With r2SCAN meta-GGA, we obtain for tetragonal TaMo₆ intermetallic (#139) an atomic volume of 15.9 A^3/atom.
With r2SCAN meta-GGA, we obtain for hexagonal tungsten cobalt phosphide W₂Co₃P (#194) an atomic volume of 11.6 A^3/atom.
Calculations on monoclinic Y₄SnAsTe₂ (#10) with r2SCAN+rVV10 yield an atomic volume of 28.2 A^3/atom.
Calculations on Cs4TlCa3Br12 (Im-3m) with r2SCAN+rVV10 yield an atomic volume of 36.9 A^3/atom.
With r2SCAN+rVV10, we obtain for orthorhombic cadmium telluride CdTe (#62) an atomic volume of 33.0 A^3/atom. Experiment gives CdTe (F-43m) a volume of 34.01 Å³/atom (diffraction).
Calculations on orthorhombic lanthanum gold silicide La₆AuSi₂ (#71) with r2SCAN meta-GGA yield an atomic volume of 30.2 A^3/atom.
Calculations on tetragonal MnFe₂Rh₃ intermetallic (#123) with r2SCAN meta-GGA yield an atomic volume of 13.7 A^3/atom.
Calculations on orthorhombic Y₂Au₃Al₅ intermetallic (#36) with r2SCAN meta-GGA yield an atomic volume of 18.9 A^3/atom.
Calculations on orthorhombic CaCo₂SbN (#63) with r2SCAN meta-GGA yield an atomic volume of 15.6 A^3/atom.
With r2SCAN meta-GGA, we obtain for tetragonal dysprosium silver fluoride DyAg₅F₈ (#82) an atomic volume of 13.6 A^3/atom.
Calculations on monoclinic strontium mercury beryllium fluoride SrHgBe₂F₈ (#12) with r2SCAN meta-GGA yield an atomic volume of 13.5 A^3/atom.
Calculations on orthorhombic Ti₂TaCo₃ intermetallic (#74) with r2SCAN meta-GGA yield an atomic volume of 13.7 A^3/atom.